Computed values

- monoclinic MgHg2SeTe2 [Cm], (010) slab, thickness t = 4.5 Å: HSE06 computed direct gap E_g,dir 2.473 eV
- CV2 [P-3m1], Sb substituting for V, 1 in 18: r²SCAN a-axis lattice constant 2.893 Å, unit cell dimension c 4.563 Å, doped-site bond distance d_avg, averaged over the 3 nearest neighbours 2.339 Å, change in cell volume per atom 2.526 %
- tetragonal LaPd4Sn2 [P42/mnm], (001) slab, thickness t = 6.3 Å: MACE-MPA-0 (machine-learned potential) surface formation energy 1.12 J m⁻²
- trigonal TaSn3S8 [P-3m1], neutral antisite Ta on the Sn sublattice (TaSn) (site 1 of 2), periodic cell with 36 atoms: SG4 density of states within about 0.4 eV of the Fermi energy 0.220 states/eV per atom
- VNiGe [P21/m], (001) surface, 13.4 Å film: HSE06 density of states within about 0.2 eV of the Fermi energy 0.429 states/eV per atom
- monoclinic BaCa4Te5 [C2/m], (110) slab, thickness t = 8.6 Å: HSE06 ionization potential 5.16 eV
- tetragonal Ga8Sn [I4/mmm], (101) slab, thickness t = 8.0 Å: HSE06 (remark: doubtful: it includes the strain energy of another functional's geometry) surface formation energy 0.38 J m⁻²
- orthorhombic Rb2TiF5 [Immm], (100) slab, thickness t = 10.0 Å: optB88-vdW net magnetization 0.12 μB per atom
- tetragonal La2Ag3CuAl4 [P-4m2], Ga at the Al position (GaAl) (site 2 of 3), 25% Ga-doped: rSCAN density of states within about 0.4 eV of the Fermi energy 0.577 states/eV per atom
- r-BN [R3m], neutral B interstitial, 64-atom cell: DD-r2SCANH computed largest energy gap near the Fermi level 3.175 eV, computed E_LUMO − E_HOMO 3.175 eV, total spin magnetic moment of the cell 1 μB, maximum local spin moment 0.300 μB [observed: undoped BN (3-layer polytype, R3m): optical gap 5.95 eV (8 K, micro-photoluminescence)]
- cubic MgPt7 [Fm-3m], Fe at the Pt position (FePt) (next to 12 Pt), 3.57% Fe-doped: LDA density of states within about 0.4 eV of the Fermi energy 0.940 states/eV per atom, spin polarization ratio near the Fermi energy 2.64 %, total spin magnetic moment of the cell 3.585 μB, maximum local spin moment 2.903 μB
- tetragonal Cd3SnS4 [P4/mmm], neutral Cd vacancy (VCd) (site 2 of 2), periodic cell with 32 atoms: PBEsol density of states within about 0.4 eV of the Fermi energy 0.193 states/eV per atom
- tetragonal Sc2FeRh5B2 [P4/mbm]: PBEsol density of states within about 0.4 eV of the Fermi energy 0.474 states/eV per atom, spin polarization ratio near the Fermi energy -18.47 %, maximum local spin moment 3.192 μB
- tetragonal Ir2Co3 [I4/mmm]: PBEsol transverse elastic wave velocity in the polycrystal 3.227 km/s, θ_D^el 466.3 K
- CaPtSb [Pnma], Bi substituting for Sb, 1 in 8: vdW-DF density of states within about 0.4 eV of the Fermi energy 0.394 states/eV per atom
- rhombohedral Zr2Ti2VC5 [R-3m], Si at the C position (Si_C) (next to 3 Ti and 3 Zr), sublattice concentration 1/20: PET-OMAD-S (machine-learned potential) substitution energy E_sub 2.81 eV
- rhombohedral Mn4GaGe3 [R3]: r²SCAN density of states within about 0.4 eV of the Fermi energy 0.436 states/eV per atom, spin polarization ratio near the Fermi energy -42.64 %, maximum local spin moment 2.592 μB
- Sc2RhGeSi [C2/m], (001) surface, 8.4 Å film: vdW-DF3-opt1 workfunction 3.80 eV
- cubic Ge3P4 [P-43m], B at the Ge position (BGe), sublattice concentration 1/24: r2SCAN+SOC substitution energy E_sub 0.81 eV
- monoclinic Ga3Al2P2As3 [Cm]: WC computed largest energy gap near the Fermi level 1.344 eV, computed E_LUMO − E_HOMO 1.344 eV
- tetragonal CuNi5Te8 [I-4m2], neutral N at an interstitial site (N_i), 28 atoms per supercell, pure elements as reference: rMS-RPBEl (remark: doubtful: it includes the strain energy of another functional's geometry) defect formation enthalpy ΔH_f 3.00 eV
- Ta3NbW4 [Pmmm], Sc substituting for Nb, 1 in 4: vdW-DF-cx density of states within about 0.4 eV of the Fermi energy 0.815 states/eV per atom
- monoclinic Al2O3 [P21/c]: r²SCAN a-axis lattice constant 3.157 Å, unit-cell edge length b 12.04 Å, unit cell dimension c 5.207 Å, β (conventional cell) 105.5 deg
- monoclinic Lu2AlNbO7 [Cm], neutral Nb self-interstitial (Nb_i), periodic cell with 33 atoms: vdW-DF2 total spin magnetic moment of the cell 1 μB, maximum local spin moment 0.493 μB